LAK run on half-Heusler TbNiSb finished: magnetic moment = 2.00 μB per atom
PBEsol run on ordered TiGe0.5Si1.5 (space group C2, #5), -3% biaxial strain in the (001) plane finished: mean density of states in a window of roughly ±0.2 eV centred on EF = 0.372 states/eV per atom, direction-averaged in-plane stress σip (positive for tension) = -11.73 GPa
PBE run on Fe2PtPd (space group Pmmm, #47), on the lattice of Fe2PtNi finished: mean NN distance = 2.614 Å, mean Pd-site bond distance (CN = 12) = 2.620 Å
PBE run on La2BiAl3O9 (space group P-3m1, #164) finished: ΔEf = -2.84 eV per atom
MACE-MPA-0 (machine-learned potential) run on Sc6ZnInC2 (space group P4/mmm, #123) (remark: without LO-TO splitting) finished: maximum zone-center phonon frequency (no LO-TO splitting) = 448 cm⁻¹
MACE-MPA-0+D3(BJ) (machine-learned potential) run on Mg3CdZn4O8 (space group Pm), +3% biaxial strain in the (001) plane finished: volume per atom = 12.8 Å³/atom
PBEsol run on ZrWSn2S8 (space group C2/m, #12), +3.38% shear strain between [010] and [001] finished: calculated VBM–CBM gap = 0.00 eV
TPSS run on SnBiInTe4, two-dimensional (2D) nanosheet (remark: doubtful) finished: CBM depth below vacuum = 4.53 eV
PW91 run on ordered Ta0.5Nb0.5VO5 (space group Amm2, #38), +1% biaxial strain in the (001) plane (remark: doubtful) finished: electron effective mass m* = 1.11 m0
PBE run on MnFeCo6 (space group Fm-3m, #225), on the lattice of MnFePd6 finished: magnetic moment = 2.16 μB per atom
PBEsol run on CaZn2P2 (space group P-3m1, #164), +1% biaxial strain in the (0001) plane (remark: doubtful) finished: average ε∞ = 11.42, mean long-wavelength refractive index = 3.379
LDA run on ordered CdS0.2Se0.4Te0.4 (space group Imm2, #44) finished: volume per atom = 23.3 Å³/atom
PBE run on PdCo3Ge2Si2 (space group Pm) finished: ΔEf = -0.38 eV per atom
r2SCAN run on TiNiGe2Si2 (space group C2, #5), at 5 GPa finished: calculated VBM–CBM gap = 0.00 eV
PBEsol run on ordered W0.5Mo0.5S2, two-dimensional (2D) nanosheet, +2% uniaxial strain in its plane, at right angles to a shortest lattice vector finished: a-axis length = 3.131 Å, unit-cell edge length b = 5.554 Å, mean NN distance = 2.395 Å, thickness t measured between outermost atomic centres = 3.108 Å, smallest first-neighbour distance of molybdenum = 2.393 Å, d_max from Mo to its first coordination shell = 2.416 Å
PBE run on B2NP (space group R3m, #160) finished: ΔEf = -0.30 eV per atom
optB88-vdW run on TiPd2Zn (space group Fm-3m) (remark: doubtful: it includes the strain energy of another functional's geometry) finished: ΔEf = -0.56 eV per atom
RPBE run on Zr2HfSiO8 (space group Cmm2, #35) (remark: doubtful: it includes the strain energy of another functional's geometry) finished: ΔEf = -2.96 eV per atom
PBE run on CuTlO2 (space group R-3m, #166) finished: avg. Fermi velocity vF = 2.227 10⁵ m/s
r2SCAN run on Pb3SnZr2O9 (space group Cmmm, #65) (remark: doubtful) finished: electron effective mass m* = 0.33 m0
PBEsol run on niobium ditelluride (space group Pa-3, #205) finished: volume per atom = 26.0 Å³/atom; vs experimental value: NbTe2 (C2/m): volume 26.20 Å³/atom (diffraction)
PET-OMat-S (machine-learned potential) run on Mg3PbS4 (space group Pm-3m, #221) finished: ΔEf = -1.06 eV per atom
PBE+D3(BJ) run on zirconium disulfide (space group P-3m1, #164), on the lattice of TiS2 finished: softest optical mode frequency at q = 0 (negative if unstable) = 170.6 cm⁻¹
PBEsol run on Ti2NbTa2C5 (space group R3m, #160), -2% uniaxial strain along [1-100] finished: mean density of states in a window of roughly ±0.2 eV centred on EF = 0.297 states/eV per atom, strain-induced change in total energy = 6.762 meV per atom, applied uniaxial stress (σ > 0 for tension) = -10.34 GPa
r2SCAN run on potassium iron(II) fluoride (space group P4/mmm, #123) (remark: doubtful) finished: c-axis length = 4.121 Å
PBE run on germanium telluride (space group F-43m, #216) finished: structural energy difference relative to the R3m form = 253.1 meV per atom
PBE run on BaLa2Cu2O6 (space group I4/mmm, #139) finished: mean density of states in a window of roughly ±0.4 eV centred on EF = 0.215 states/eV per atom
HSE06 run on Li2NiMn3O8 (space group R-3m, #166), -1% biaxial strain in the (0001) plane (remark: not the ground state) finished: magnetic moment = 0.79 μB per atom; vs experimental value: unstrained LiNi0.5Mn1.5O4 (alloy, spinel): saturation moment per atom 0.469 μB (4.2 K)
rSCAN run on rocksalt strontium telluride, -2.4% uniaxial strain along [001] finished: strain-induced change in total energy = 6.222 meV per atom, applied uniaxial stress (σ > 0 for tension) = -2.219 GPa
r2SCAN run on Mn4CrB3O10 (space group Cm, #8) finished: maximum local spin moment = 4.560 μ_B
SevenNet-0+D3(BJ) (machine-learned potential) run on silica (space group I4_1/amd, #141) finished: ΔEf = -2.69 eV per atom; vs experimental value: SiO2 (α-quartz, P3121): formation enthalpy -217.75 kcal/mol (298 K, fluorine bomb calorimetry)
PBEsol run on titanium orthosilicate (space group F-43m, #216), +1.5% biaxial strain in the (001) plane finished: calculated VBM–CBM gap = 3.99 eV